When ordered K₀.₇₅Rb₀.₂₅Cl₂F in I4/mmm is calculated with CAM-B3LYP, the theoretical band gap is 7.34 eV.

When TeAsBr in P3m1 is calculated with evGW0@r2SCAN, the theoretical band gap is 1.73 eV.

When Nb₃Se in Pm-3n is calculated with DFT (PBEsol), the theoretical band gap is 0.00 eV.

We ran HSE06 hybrid DFT on AuCu in Pm-3m (+2.4% biaxial strain in the (001) plane, other dimensions held) and found that its theoretical band gap is 0.00 eV.

We ran r2SCAN meta-GGA on Mg₃Pd₄Cd₂ in P-3m1 (fixed Mg₃Pd₄In₂ cell) and found that its theoretical band gap is 0.00 eV.

When hexagonal titanium diboride (uniaxial ε_[11-20] = +3.6%, ε_⊥ = 0) is calculated with BLYP, the theoretical band gap is 0.00 eV. Experiment gives unstrained TiB2 (P6/mmm) a band gap of 0 eV (a metal, no gap).

We ran DD-RSH-CAM on ScPO4 in P6222 and found that its theoretical band gap is 9.53 eV. Experiment gives ScPO4 (I41/amd) an optical gap of 7.5 eV (powder, exciton peak in VUV luminescence excitation spectrum).

We ran HSE06 hybrid DFT on ordered HgSe₀.₈Te₀.₂ in R3m (-3% equibiaxial strain in (0001)) and found that its theoretical band gap is 0.00 eV.

When SbPS in P4/nmm (on the lattice of SbPSe) is calculated with HSE12, the theoretical band gap is 0.00 eV.

When YFe₂GeP in I4mm (uniaxial [110] strain of -2.4%) is calculated with PBEsol+DMFT, the theoretical band gap is 0.00 eV.

When monoclinic aluminium niobate (uniaxial ε_[010] = +1.6%, ε_⊥ = 0) is calculated with PBE0@PBE, the theoretical band gap is 6.22 eV.

When UReB₄ in Cmmm is calculated with r2SCAN meta-GGA, the theoretical band gap is 0.00 eV.

We ran r2SCANh on Zn₂HgTe₃ in P1 and found that its theoretical band gap is 0.96 eV.

When C12Br8N4S2 in C2/m is calculated with r2SCAN+rVV10, the theoretical band gap is 0.00 eV.

We ran HISS on RuCo₂Ni₂Si₁₀ in R3m (-2.4% equibiaxial strain in (0001)) and found that its theoretical band gap is 0.00 eV.

We ran DFT-LDA on U₂Rh₂Ga in P4/mbm and found that its theoretical band gap is 0.00 eV.

We ran WC on CrFe5Al2 in I4/mmm (+2.4% uniaxial strain along [001]) and found that its theoretical band gap is 0.00 eV.

When InSnCrCl6 in P3 is calculated with HSE06 hybrid DFT, the theoretical band gap is 2.68 eV.

We ran DFT (PBEsol) on zinc-blende HgSe in F-43m (+4.5% shear strain between [001] and [110]) and found that its theoretical band gap is 0.00 eV. When unstrained HgSe (F-43m) is measured, the band gap is 0.0 eV (zero-gap material).

When MgCd2HgTe4 in P3m1 (P3m1 order with 40% unlike pairs) is calculated with HSE06 hybrid DFT (remark: doubtful: two programs disagree under PBEsol), the theoretical band gap is 1.13 eV.

When Al₃B₃N₃SbP₂ in P31m ((0001) in-plane biaxial strain of +1.5%, no out-of-plane cell relaxation) is calculated with evGW0@PBEsol, the theoretical band gap is 1.33 eV.

We ran HSE06 hybrid DFT on hexagonal palladium monotelluride (under +1.12% shear between [1-100] and [0001]) and found that its theoretical band gap is 0.00 eV. In experiments on unstrained PdTe (NiAs type, P63/mmc), the band gap is 0 eV (a metal, no gap).

When SnIBr₂ in C2/m (-1% equibiaxial strain in (001)) is calculated with HSE06+D3, the theoretical band gap is 2.90 eV.

When molybdenum monoboride in I4₁/amd (uniaxial [001] strain of -4.5%) is calculated with HSE06 hybrid DFT, the theoretical band gap is 0.00 eV. Measurements on unstrained MoB (α, I41/amd) find a band gap of 0 eV (metallic, no gap).

When Hf3PtSe7Te in P3m1 is calculated with TM (remark: doubtful: so small a gap may close between the k-points), the theoretical band gap is 0.03 eV.

When AsOF in Cc (+3% biaxial strain in the (100) plane, other dimensions held) is calculated with HSE06+D3, the theoretical band gap is 5.57 eV.

We ran r2SCAN meta-GGA on Ir₄NiCu₅ in P3m1 and found that its theoretical band gap is 0.00 eV.

When C10H6N2Se2 in P-1 is calculated with HSE06+D3(BJ), the theoretical band gap is 0.75 eV.

When MgZr₄N₅ in Immm (+3% equibiaxial strain in (001)) is calculated with r2SCAN meta-GGA, the theoretical band gap is 0.00 eV.

When ZrCdAl2 in P4/mmm is calculated with r2SCAN+rVV10, the theoretical band gap is 0.00 eV.

We ran DFT (PBEsol) on NaSnCl3 in P1 (on the lattice of AgSnCl3) and found that its theoretical band gap is 2.78 eV.

We ran DFT-LDA on hafnium disulphide in P-3m1 (fixed HfSe₂ cell) and found that its theoretical band gap is 1.24 eV. In the lab, unstrained HfS2 (P-3m1) shows a band gap of 1.96 eV.